First-principles data

Within GGA-PBEsol, a neutral Cu vacancy defect (next to 10 Cu and 2 Mg) in rhombohedral MgCu5 (R32) (24-atom cell) is found to have a D(E) averaged from about 0.4 eV below to about 0.4 eV above EF of 0.330 states/eV per atom. Within r2SCAN meta-GGA, neutral Li at an interstitial site in hexagonal Y3CuSiSe7 (P6_3) (24-atom cell) (remark: doubtful) is found to have a total magnetic moment per cell of 0.387 μ_B and a largest local magnetic moment (spin contribution) of 0.082 μ_B. Within r2SCAN meta-GGA, the (100) facet of orthorhombic NiCu (Pnma) (10.5 Å film) (remark: doubtful) is found to have a work function φ of 4.71 eV. A neutral N vacancy defect (next to 4 Hf and 2 Ti) in tetragonal Hf2Ti2CN3 (P4/mmm) (32-atom cell) was studied in GGA-PBEsol, where its D(E) averaged from about 0.4 eV below to about 0.4 eV above EF equals 0.360 states/eV per atom. A neutral Ni antisite on the Si site in rhombohedral Mg2Ni3Si (R-3m) (24-atom cell) was studied in BLYP, where its D(E) averaged from about 0.4 eV below to about 0.4 eV above EF equals 0.608 states/eV per atom. triclinic Al4GaN3As2 (P1) was studied in PET-MAD-S 1.6 (machine-learned potential), where its Voigt–Reuss–Hill shear modulus equals 75.84 GPa, its VRH-averaged elastic modulus E equals 190.9 GPa, its maximum phonon frequency at Γ (simulation cell) equals 632.3 1/cm, its mixing enthalpy with respect to C2 Ga5N3As2 and C2 Al5N3As2 equals 14.47 meV atom⁻¹, its Voigt-Reuss-Hill Poisson ratio ν_VRH equals 0.259 and its Vickers hardness HV from an empirical formula equals 11.45 GPa. rhombohedral Sr2TeBr2 (R-3m) was studied in optB88-vdW, where its effective mass of electrons equals 0.59 m₀. The (100) facet of orthorhombic Al2PAs (Pca2_1) (3.4 Å film) was studied in GGA-PBEsol, where its EA equals 3.87 eV. A Se atom occupying a Sn lattice site in tetragonal Sn2TiO4 (P4_2/mbc) (1 in 8) was studied in HSE06 hybrid DFT, where its calculated width of the largest electronic gap close to EF equals 1.700 eV and its calculated E_LUMO − E_HOMO equals 1.700 eV. In experiments on undoped Sn2TiO4 (P42/mbc), the band gap is 1.5 eV (powder, surface photovoltage spectroscopy). Within HISS, the (010) facet of monoclinic lanthanum sulfide (C2/m) (18.9 Å film) is found to have a calculated minimum vertical band gap of 3.479 eV. As measured, bulk La2S3 (γ, Th3P4-defect structure, I-43d) has an optical gap of 2.8 eV. Within DFT-LDA, the (100) facet of tetragonal Ir8Co (I4/mmm) (8.0 Å film) is found to have a D(E) averaged from about 0.2 eV below to about 0.2 eV above EF of 1.301 states/eV per atom, an electron spin polarization in an energy window around EF of -3.59 % and a largest local magnetic moment (spin contribution) of 0.874 μ_B. Within MACE-MPA-0 (machine-learned potential), a neutral Ag vacancy defect (site 2 of 3) in orthorhombic Ag5Al (Cmmm) (36-atom cell, Ag-rich) is found to have a defect formation energy of 0.76 eV. The (100) facet of tetragonal Mg2Ru2P (P4/mbm) (9.0 Å film) was studied in DFT-LDA, where its D(E) averaged from about 0.2 eV below to about 0.2 eV above EF equals 0.511 states/eV per atom. The (11-20) facet of rhombohedral Mg2BiN (R-3m) (8.2 Å film) was studied in r2SCAN meta-GGA, where its work function φ equals 4.35 eV. Within r²SCAN+SOC, Li substituting for Pd in LaRhPdGa2 (I-4m2) (1 in 5) (remark: doubtful: it includes the strain energy of another functional's geometry) is found to have a substitution energy E_sub of 1.17 eV. A Rb atom occupying a Sr lattice site in tetragonal SrCu2O2 (I4_1/amd) (1 in 6) was studied in r²SCAN+rVV10, where its total magnetic moment per cell equals 1 μ_B and its largest local magnetic moment (spin contribution) equals 0.129 μ_B. Within MACE-MPA-0 (machine-learned potential), the (11-20) facet of rhombohedral Sr2PtAl (R3m) (6.5 Å film) is found to have a surface energy γ of 0.54 J/m^2. Within MACE-MPA-0 (machine-learned potential), the (110) facet of tetragonal Zr2Ti2CrN5 (I4/mmm) (6.6 Å film) is found to have a surface energy γ of 1.27 J/m^2. Sc4Co6InGa (P-3m1) was studied in r2SCAN meta-GGA (remark: doubtful: it relaxed to a cell whose proportions differ from the given one's by over 8%), where its D(E) averaged from about 0.4 eV below to about 0.4 eV above EF equals 0.634 states/eV per atom, its electron spin polarization in an energy window around EF equals -23.23 %, its Voigt–Reuss–Hill shear modulus equals 42.46 GPa, its VRH-averaged elastic modulus E equals 113.5 GPa, its maximum phonon frequency at Γ (simulation cell) equals 293.5 1/cm and its largest local magnetic moment (spin contribution) equals 1.723 μ_B. A neutral S antisite on the Sn site (next to 2 S and 4 Te) in triclinic Sn3Ge3STe5 (P1) (24-atom cell, from the pure elements) was studied in vdW-DF3-opt2, where its defect formation energy equals 1.33 eV. monoclinic PdAuAg4 (C2/m) was studied in PET-OMat-S (machine-learned potential), where its lowest optical-branch frequency at the BZ center (negative for an imaginary mode) equals 80.46 1/cm. Within r²SCAN+SOC, the (010) surface of Y6C2N (C2/m) (3.5 Å film) is found to have a D(E) averaged from about 0.2 eV below to about 0.2 eV above EF of 0.831 states/eV per atom. Within MACE-MPA-0 (machine-learned potential), a neutral Ge antisite on the Te site in orthorhombic La5Ge2Te (Fmmm) (32-atom cell, from the pure elements) is found to have a defect formation energy of 1.20 eV. Within r2SCAN meta-GGA, monoclinic Al4As3Sb (Pm) is found to have an atomic volume of 24.4 Å^3/atom.